Computed values

We ran r2SCAN+D3(BJ) on I-AuBr in I41/amd and found that its volume is 28.0 Å³/atom. Measurements on it find a volume of 27.85 Å³/atom (diffraction). We ran r2SCAN meta-GGA on NiBe in Pm-3m and found that its volume is 8.7 Å³/atom. We ran PET-OMAD-S (machine-learned potential) on CuAu-ordered GaP0.5As0.5 in P-4m2 ((100) biaxial strain, ε = +1%) and found that its volume is 21.7 Å³/atom. When CoPdSi2 in P21 is calculated with GGA-PBEsol, the volume is 12.2 Å³/atom. When CaAgAs in P-62m ((0001) biaxial strain, ε = -0.8%) is calculated with PET-MAD-S 1.6 (machine-learned potential), the volume is 21.1 Å³/atom. Experimentally, unstrained CaAgAs (P-62m) has a volume of 21.32 Å³/atom (diffraction). When ordered Ta0.5Nb0.5C in P4/mmm (-0.75% uniaxial strain parallel to [110]) is calculated with TPSS, the volume is 11.2 Å³/atom. When ordered Cd0.5Zn0.5Se in P-4m2 is calculated with Stillinger-Weber (force field), the volume is 25.1 Å³/atom. When BaAl2ZrSe6 in I-42m is calculated with SevenNet-l3i5 (machine-learned potential), the volume is 24.0 Å³/atom. We ran r2SCAN meta-GGA on HfTaNb4N6 in Pm (-3.6% uniaxial strain along [010]) and found that its volume is 10.6 Å³/atom. When YSc2N3 in Immm (under 4 GPa pressure) is calculated with rev-vdW-DF2, the volume is 12.2 Å³/atom. When Au2AgIn in P-6m2 is calculated with GGA-PBEsol, the volume is 21.1 Å³/atom. When indium(III) antimonide (InSb) in Pmmn ((100) biaxial strain, ε = -0.5%) is calculated with GGA-PBE, the volume is 28.8 Å³/atom. In experiments on unstrained InSb (F-43m), the volume is 33.98 Å³/atom (diffraction).